Calculated properties

We ran GGA-PBE on NbWCr2N2 [P4/nmm] (-1.5% biaxial strain in the (100) plane) and found that its density of electronic states g(E) within roughly 0.4 eV on either side of the Fermi level is 0.442 states/eV per atom, its E_strain is 8.065 meV/atom and its avg. in-plane stress (+ = tension) is -8.111 GPa.
When BaCaZr2O6 [P4/mmm] is calculated with MS2 (remark: doubtful: it includes the strain energy of another functional's geometry), the formation energy from the elements is -3.40 eV/atom.
We ran r²SCAN on Ta3Nb3Ge2 [R32] (+1.5% uniaxial strain along [0001]) and found that its density of electronic states g(E) within roughly 0.2 eV on either side of the Fermi level is 1.129 states/eV per atom.
We ran r²SCAN on zinc-blende SnGe and found that its G_VRH is 36.21 GPa, its E_Hill is 88.99 GPa, its second-order elastic constant C11 is 89.07 GPa, its second-order elastic constant C12 is 37.49 GPa and its second-order elastic constant C44 is 45.46 GPa.
When Cd4Zn2S3Se3 [P3m1] (-0.75% biaxial strain in the (0001) plane) is calculated with Stillinger-Weber (force field), the E_strain is 1.189 meV/atom and the avg. in-plane stress (+ = tension) is -1.034 GPa.
Experimentally, Na3Bi (P63/mmc) has a formation enthalpy of -190.5 kJ/mol. We ran GGA-PBE on hexagonal Na3Bi [P6_3/mmc, no. 194] and found that its formation energy from the elements is -0.39 eV/atom.
When Cu4S2SeTe [P3m1, no. 156] is calculated with GGA-PBEsol (remark: doubtful), the theoretical density is 5.681 g/cm3.
We ran vdW-DF-cx on NiCuZn2 [Pmmm, no. 47] (+2.4% biaxial strain parallel to (010), zero out-of-plane strain) and found that its computed band gap is 0.00 eV.
We ran PET-OMat-S (machine-learned potential) on Hg5S4Se [I-4m2, no. 119] and found that its second-order elastic constant C44 is 24.90 GPa, its polycrystalline Poisson's ratio ν (Hill average) is 0.343, its longitudinal sound speed in the polycrystalline material is 3.088 km/s, its transverse sound velocity vt of the polycrystalline aggregate is 1.512 km/s and its Debye temperature (elastic) is 167.0 K.
We ran MACE-MPA-0 (machine-learned potential) on Ba2SnSi2O8 [P4bm] and found that its formation energy from the elements is -2.79 eV/atom.
We ran r²SCAN on Ti2Si4C5 [R-3m] (remark: doubtful: it includes the strain energy of another functional's geometry) and found that its formation energy from the elements is -0.31 eV/atom.
When NbSnS4 [P3m1, no. 156] is calculated with PBE+D3(BJ), the formation energy from the elements is -0.78 eV/atom.
When Pb3ZrNb2O9 [Pmm2, no. 25] is calculated with SevenNet-l3i5 (machine-learned potential), the formation energy from the elements is -2.08 eV/atom.
When AuInSeTe [P3m1, no. 156] is calculated with PBE+D3, the average volume per atom is 30.9 A^3/atom.
When ScCu2InO4 [C2/m, no. 12] ([001] axis strained by +1.5%, remaining dimensions unchanged) is calculated with r²SCAN, the average nearest-neighbour interatomic distance is 1.916 Å, the shortest center-to-vertex distance in the In coordination polyhedron is 2.182 Å and the longest In bond length in the first coordination shell is 2.217 Å.
When Ga4P3Sb [Amm2] is calculated with LDA, the G_VRH is 46.29 GPa, the E_Hill is 115.4 GPa, the polycrystalline Poisson's ratio ν (Hill average) is 0.247, the hardness (Vickers, empirical estimate) is 6.990 GPa and the longitudinal sound speed in the polycrystalline material is 5.412 km/s.
When AgGaSe2 (I-42d) is measured, the band gap is 1.7 eV (optical absorption edge). When chalcopyrite AgGaSe2 is calculated with r²SCAN, the computed band gap is 0.84 eV.
We ran GGA-PBE on YBiO4 [I4_1/amd, no. 141] and found that its G_VRH is 22.47 GPa, its E_Hill is 63.02 GPa, its second-order elastic constant C11 is 169.4 GPa, its second-order elastic constant C12 is 45.69 GPa and its second-order elastic constant C13 is 79.52 GPa.
When BaTiCO [P3m1, no. 156] is calculated with PW91, the formation energy from the elements is -1.22 eV/atom.
When RuIr2NbO8 [Cmm2, no. 35] is calculated with GGA-PBEsol, the average volume per atom is 10.9 A^3/atom.
When Ni3Pd [R-3m, no. 166] is calculated with MACE-MPA-0 (machine-learned potential) (remark: without LO-TO splitting), the highest-frequency Γ mode without LO–TO splitting is 272 1/cm.
We ran GGA-PBE on Mn3Fe3C [Fd-3m] and found that its formation energy from the elements is 0.11 eV/atom.
When HfTaC2 [R-3m, no. 166] is calculated with r²SCAN, the density of electronic states g(E) within roughly 0.2 eV on either side of the Fermi level is 0.266 states/eV per atom and the average electron speed at the Fermi level is 7.873 10⁵ m/s.
We ran GGA-PBE on Sr2CaHf2O7 [I4mm, no. 107] and found that its theoretical density is 6.469 g/cm3, its average nearest-neighbour interatomic distance is 2.172 Å, its lattice parameter a is 4.121 Å, its lattice parameter c is 20.68 Å and its average of the 6 shortest interatomic distances from the Hf site is 2.068 Å.